DFT results

r2SCAN+rVV10 gives BiCu3SnS4 (Pbca) a density of 6.10 g/cm³, an energy above competing phases of 39 meV/atom and a cohesive energy of 3.76 eV/atom.
r2SCAN+rVV10 predicts that La2Yb2Te5 (P2_1/m) has a density of 6.96 g/cm³, an energy above competing phases of 43 meV/atom, a cohesive energy of 4.65 eV/atom and a states at Fermi level of 0.67 per eV per atom.
DFT-r2SCAN gives Y2Ge3N4 (P-42_1m) a formation energy of -0.78 eV per atom.
DFT-HSE06 gives CdBeSe2 (Pna2_1) a calculated least direct gap of 2.83 eV, a density of 5.23 g/cm³ and an energy above competing phases of 32 meV/atom.
r2SCAN+rVV10 gives Mo5O14Cl2 (Cm) a density of 4.18 g/cm³, an energy above competing phases of 31 meV/atom and a cohesive energy of 5.41 eV/atom.
DFT-r2SCAN predicts that LaMo4Sb12 (Im-3) has a formation energy of -0.03 eV per atom.
DFT-r2SCAN predicts that TmCrGe (Imma) has a formation energy of -0.58 eV per atom.
DFT-r2SCAN gives W3Ge (Pm-3n) (spin polarization neglected) a formation energy of 0.18 eV per atom.
DFT-r2SCAN predicts that Co3Tl4In3 (Im-3m) has a volume of 21.5 Å³ per atom.
r2SCAN+rVV10 gives CmPS3 (P21/c) a volume of 21.9 Å³ per atom.
r2SCAN+U predicts that LuFeO3 (R3c) has a largest atomic moment of 3.91 μB, a magnetisation of 0.00 T and a lead of parallel spins over the best other order of -181 meV per magnetic atom. Experiment gives LuFeO3 (P63cm) an ordered moment of 2.84 μB (for Fe, at 6 K, by neutron diffraction, on a bulk sol-gel sample). Experiment gives LuFeO3 (orthoferrite, Pnma) a saturation magnetisation of 0.0119 T (weak net moment of canted antiferromagnet).
r2SCAN+rVV10 predicts that KNbO2 (P6_3/mmc) has a formation energy of -2.41 eV per atom.